According to LDA, the (010) surface of InGaAlN3 (Cm) (4.9 Å film) has a valence band maximum below the vacuum level of 5.26 eV.
At the PBE+D4 level, the (0001) face of alpha-quartz SiO₂ (5.5 Å film) (remark: doubtful: it includes the strain energy of another functional's geometry) shows a surface energy per unit area of 2.30 J/m2. As measured, SiO2 (quartz, P3121) has a mean surface energy of 0.78 J/m² (powder).
According to LDA, the (0001) surface of C40 NbSi2 (P6222) (4.4 Å film) has a workfunction of 4.57 eV. Experimentally, NbSi2 (P6222) has a work function of 4.19 eV (298 K).
According to MACE-MPA-0 (machine-learned potential), Ni₂AuIn₂ (P3m1) has a C44 of 37.19 GPa.
According to PBEsol, a neutral O self-interstitial (Oᵢ) in CaFeP₂O₇ (P1̄) (44-atom cell) has a total magnetic moment per cell of 18 μ_B and a max. atomic spin moment m_s of 3.586 μ_B.
According to PET-MAD-S 1.6 (machine-learned potential), Ga₄Al₂Sb₂PN₃ (Pm) has a volume of 18.6 Å³ per atom.
At the r²SCAN level, the (100) face of ordered Si₂.₅Ge₁.₅C (I4̄m2) (3.6 Å film) shows an electron affinity χ of 4.40 eV.
According to PBE, the (0001) face of Hg₃Li (P6₃/mmc) (7.2 Å film) has an average distance from each atom to its closest neighbor of 3.125 Å, a film thickness (nucleus to nucleus) of 5.302 Å and a shortest interatomic distance d_min of 2.962 Å.
At the PBE level, InAg₃O₂ (R3̄m) shows a C33 of 70.18 GPa and a C44 of 4.25 GPa.
According to optB88-vdW, the (100) surface of In2AlAs3 (I-4m2) (4.2 Å film) (remark: doubtful: it includes the strain energy of another functional's geometry) has a surface energy per unit area of 0.60 J/m2.
According to PBE+D3(BJ), Bi2SSeTe (R3m) has a length of lattice vector a of 4.168 Å, a lattice parameter c of 28.58 Å, a mass density of 7.605 g/cm^3, an average distance from each atom to its closest neighbor of 2.946 Å and an average layer spacing d_avg of 9.527 Å.
At the MACE-MPA-0+D3(BJ) (machine-learned potential) level, ordered SnSe₁.₂₅S₀.₇₅ (Cm) shows a ΔH_f of -0.46 eV atom⁻¹.
According to PBE, the (001) face of Au₄Ag (C2/m) (6.1 Å film) (remark: doubtful: it includes the strain energy of another functional's geometry) has a surface energy per unit area of 0.81 J/m2.
According to r2SCAN+D3(BJ), Br at the Se position (Br_Se) (site 1 of 6) in NbW₃S₂Se₆ (P3m1) (1 in 18) has a ΔE_sub of 1.02 eV.
According to r²SCAN, the (001) surface of clinopyroxene MgGeO3 (C2/c) (10.3 Å film) (remark: doubtful: it includes the strain energy of another functional's geometry) has a surface energy per unit area of 1.43 J/m2.
At the PBE level, ordered Cd₀.₅Zn₀.₅Se (R3m) shows a ΔH_f of -0.65 eV atom⁻¹.
According to PBEsol, ordered Ta₀.₅Nb₀.₅N (P3̄m1) has a length of lattice vector a of 2.899 Å, a lattice parameter c of 5.831 Å, a mass density of 11.81 g/cm^3, an average distance from each atom to its closest neighbor of 2.212 Å and a shortest interatomic distance d_min of 2.205 Å.
At the optB88-vdW level, a 2D slab of ZrSnSe₄ (P2/m) (1 layer) shows a cleavage energy E_cl of 0.36 J/m2.
According to HSE06@PBE, the (010) face of GaNbO₄ (Cmmm) (13.4 Å film) has a calculated VBM–CBM gap of 3.85 eV.
According to MACE-MPA-0 (machine-learned potential), Y at the Ba position (Y_Ba) (site 2 of 2) in Ba₃Hf₂SnO₉ (P4/mmm) (1 in 6) has a ΔE_sub of -0.20 eV.
According to AM05, the (001) face of Ir (5.8 Å film) (remark: doubtful: it includes the strain energy of another functional's geometry) has a surface energy per unit area of 3.24 J/m2.
At the LDA level, Si at the As position (Si_As) in SrAg₄AsSb (R3m) (1 in 4) (remark: doubtful: it includes the strain energy of another functional's geometry) shows a ΔE_sub of 0.74 eV.
At the PET-OMat-S (machine-learned potential) level, the (110) face of zinc-blende InBi (19.4 Å film) shows a surface energy per unit area of 0.24 J/m2.
According to PBEsol, the (101̄0) face of BiPd (P6₃/mmc) (11.1 Å film) has an average distance from each atom to its closest neighbor of 2.786 Å, a film thickness (nucleus to nucleus) of 9.440 Å and a shortest interatomic distance d_min of 2.777 Å.
At the r²SCAN level, Ti at the Zr position (Ti_Zr) (site 3 of 3) in Zr₅Al₂C₃ (C2/m) (1 in 15) shows a density of states within about 0.4 eV of the Fermi energy of 0.311 states/eV per atom.
At the PBEsol level, a neutral C vacancy (V_C) in Ti₂AlC MAX phase (32-atom cell) shows a mean radial shift ⟨Δr⟩ of the defect's first neighbours (negative if inward) of 0.061 Å and a displacement d_max of the most displaced host atom of 0.061 Å.
According to LDA, PtPI (P3m1) has a calculated VBM–CBM gap of 0.00 eV.
According to PBE, the (101̄0) face of K₃BrI₂ (P3̄m1) (4.3 Å film) has a calculated VBM–CBM gap of 2.94 eV.
According to PBEsol, Al₄PAs₂Sb (Pmm2) has a length of lattice vector a of 4.065 Å, a b-axis length of 8.149 Å and a lattice parameter c of 5.723 Å.
At the LDA level, a sheet of Sb2Se3 (Pnma) (2 layers) shows a valence band maximum below the vacuum level of 5.27 eV. In the lab, Sb2Se3 (orthorhombic, Pbnm setting, Pnma) shows an ionisation energy of 5.13 eV ((100) face, XPS valence band edge and secondary electron cut-off).
According to MACE-MPA-0 (machine-learned potential), BiSbSTe2 (Cm) has a bulk modulus K of 9 GPa.
At the PBEsol level, the (110) face of TiCo (Pm3̄m) (10.4 Å film) shows an average distance from each atom to its closest neighbor of 2.471 Å, a film thickness (nucleus to nucleus) of 8.431 Å and a shortest interatomic distance d_min of 2.350 Å.